vacancy-ordered double perovskite Rb2PtBr6 (Fm-3m) | r²SCAN+rVV10 | computed electronic band gap: 1.30 eV
ZnAl2Te4 (Pmn21) | PBEsol | V/N: 29.9 Å^3/atom
LaBi (Fm-3m) | PBE | formation energy: -1.07 eV atom⁻¹; vs expt.: formation enthalpy = -53 kcal/mol (NaCl type)
Pd(111)-supported Pt3Au with an intermediate rhodium layer | RPBE with the computational hydrogen electrode | η_ORR: 0.515 V | hydrogen evolution overpotential: 0.08 V
MoP2 (Cmc21) | r²SCAN | V/N: 14.8 Å^3/atom
ordered Sr0.75Ca1.25HfO4 (C2) | r²SCAN | V/N: 15.4 Å^3/atom
4H-SiC grown at T = 1800 °C with anion share 1 and doped with Al to 10^18.8 cm^-3 | HSE06 with charged-cell correction | acceptor ionisation energy: 0.213 eV
NaSbTeO6 (Imma) | r²SCAN | total magnetic moment per atom: 0.00 Bohr magnetons per atom
MoS2:Nb (N_Nb = 10^20.5 cm⁻³, T_growth = 1100 °C, anion share = 0.85) | HSE06 with charged-cell correction | acceptor ionisation energy: 0.167 eV
LaCu2Si2 (I4/mmm) | r²SCAN | crystal density: 6.28 g/cm^3 | energy above the convex hull of competing phases: -60 meV per atom | atomization energy per atom: 4.83 eV atom⁻¹ | electronic DOS g(EF): 0.28 per eV per atom
ZrVGe (P4/nmm), (111)-oriented surface | PBE | work function: 4.23 eV
cryolite-type Na3GaF6 | r²SCAN | total magnetic moment per atom: 0.00 Bohr magnetons per atom
Sn in Al at 265 °C | LDA | solute–vacancy binding energy: 0.266 eV | attempt frequency: 2.07 THz | base-10 logarithm of the solute diffusivity D in cm²/s: -11.49
Co2FeSi (Fm-3m) | r²SCAN | formation energy: -0.42 eV atom⁻¹; vs expt.: formation enthalpy = -154 kJ/mol, or -0.398 eV/atom (powder, 298 K, high-temperature direct synthesis calorimetry)
Ba2La6Sb7 (Fm-3m), (100)-oriented surface | r²SCAN | surface energy γ: 0.41 J m-2
YCI (C2/m) | r²SCAN+rVV10 | formation energy: -1.06 eV atom⁻¹
ThCu2As2 (Pnma), spin polarisation off | r²SCAN+rVV10 | crystal density: 9.11 g/cm^3 | atomization energy per atom: 4.92 eV atom⁻¹ | electronic DOS g(EF): 0.087 per eV per atom
Sm3Sc3Pd2Ag (P-62m) | r²SCAN | V/N: 24.3 Å^3/atom
LaCo2Ga8 (Pbam) | r²SCAN | crystal density: 7.60 g/cm^3 | energy above the convex hull of competing phases: 14 meV per atom | atomization energy per atom: 3.64 eV atom⁻¹ | electronic DOS g(EF): 0.28 per eV per atom
BP, doped with 10^16.7 cm⁻³ Si, grown at 825 °C with anion share 0 and 10^0 bar of hydrogen, annealed at 600 °C | r²SCAN (remark: in holes, at the solubility limit) | log10 doping limit (cm⁻³): 18.56
La3CO2 (P-3m1) | r²SCAN+rVV10 | V/N: 18.4 Å^3/atom
H2N–Si–CH2–Si(NH)(O)–F dimers at −1.5% strain | PBE | E_strain + E_steric: 1.47 eV per dimer | IE: 4.10 eV
Ni2In2Ga (P-3m1) | r²SCAN | total magnetic moment per atom: 0.00 Bohr magnetons per atom
La2HfSe5 (Pnma) | a fit to the RPA's screening (on r²SCAN's bands) | inverse screening radius: 1.29 Å⁻¹